formula, space group, lab value, theory, remark, Pugh's ductility index (B/G), longitudinal wave speed cL [km s⁻¹], S-wave velocity VS [km s⁻¹], average sound speed v_avg [km s⁻¹], Debye temperature [K], minimum lattice thermal conductivity κ_min [W m-1 K-1]
K₂SnO₂, "P2₁2₁2₁, #19", -, r²SCAN, -, 1.44, 3.71, 2.23, 2.46, 263, 0.58
Sr₄Mn₂O₇, "P2₁/c, #14", -, r2SCAN+U, -, 1.67, 6.09, 3.52, 3.91, 481, 1.2
YHfPd₂, "P4/mmm, #123", -, r²SCAN, "metallic, and in good metals electrons carry most of the heat", 3.74, 4.00, 1.78, 2.01, 220, 0.57
PtP2O7, P-1, -, r²SCAN, -, 1.81, 5.23, 2.95, 3.28, 422, 1.2
Y₂Pt₄AgAl₃, "P-4m2, #115", -, r²SCAN, "metallic, and in good metals electrons carry most of the heat", 4.16, 4.17, 1.78, 2.01, 226, 0.61
VF2, P42/mnm, -, r2SCAN+U, -, 3.61, 6.08, 2.73, 3.08, 395, 1.2
Ba₂PdPt₃Al₄, "P-4m2, #115", -, r²SCAN, "metallic, and in good metals electrons carry most of the heat", 4.41, 3.61, 1.51, 1.71, 184, 0.48
Pr₄Si₂O₇Se₃, "I4₁/amd, #141", -, r²SCAN, -, 2.20, 5.48, 2.92, 3.26, 377, 0.95
Hf₇SiO₁₆, "P-1, #2", -, r²SCAN, -, 2.07, 5.34, 2.89, 3.23, 429, 1.2
Ca7IrN6, Ibam, -, r²SCAN, -, 1.82, 6.17, 3.47, 3.87, 457, 1.1
ScIn(BO₃)₂, "R-3, #148", -, r²SCAN, -, 2.12, 7.96, 4.28, 4.78, 655, 1.9
C12H12CdN4O5S, P-1, -, r2SCAN+rVV10, -, 3.27, 3.37, 1.57, 1.77, 239, 0.75
NiAs-type vanadium phosphide, -, -, r²SCAN, "metallic, and in good metals electrons carry most of the heat", 1.11, 7.45, 4.77, 5.24, 647, 1.6
MnPd3Ga, C2/c, -, r²SCAN, "metallic, and in good metals electrons carry most of the heat", 3.70, 4.58, 2.04, 2.30, 280, 0.80
NbCrMnAl, F-43m, -, r²SCAN, -, 1.63, 6.87, 3.99, 4.43, 548, 1.4
cesium hexachlorouranate(IV), "P-3m1, #164", -, r2SCAN+U, -, 1.97, 2.44, 1.34, 1.50, 138, 0.27
Ge₂MoO₆, "C2/c, #15", -, r2SCAN+U, -, 1.62, 5.60, 3.26, 3.62, 456, 1.2
TaV₂Rh, "Ama2, #40", -, r²SCAN, "metallic, and in good metals electrons carry most of the heat", 2.08, 5.90, 3.19, 3.56, 434, 1.1
Sr2Ca5Sn3N2, Cmmm, -, r²SCAN, "metallic, and in good metals electrons carry most of the heat", 1.28, 4.81, 2.97, 3.28, 331, 0.69
NbVWMo, F-43m, -, r²SCAN, "metallic, and in good metals electrons carry most of the heat", 3.54, 5.39, 2.44, 2.75, 328, 0.91
Pd₈Au, "I4/mmm, #139", -, r²SCAN, "metallic, and in good metals electrons carry most of the heat", 3.86, 4.37, 1.92, 2.17, 260, 0.74
CsLiCrO4, P21/c, -, r²SCAN, -, 2.75, 3.58, 1.77, 1.99, 228, 0.59
Cu₆Hg₃As₄S₁₂, "R3, #146", -, r²SCAN, -, 2.54, 4.15, 2.11, 2.36, 257, 0.62
2H-tantalum diselenide, "P6₃/mmc, #194", "Debye temperature 202 K (2H, calorimetric, specific heat)", r2SCAN+rVV10, -, 1.56, 3.19, 1.88, 2.08, 220, 0.49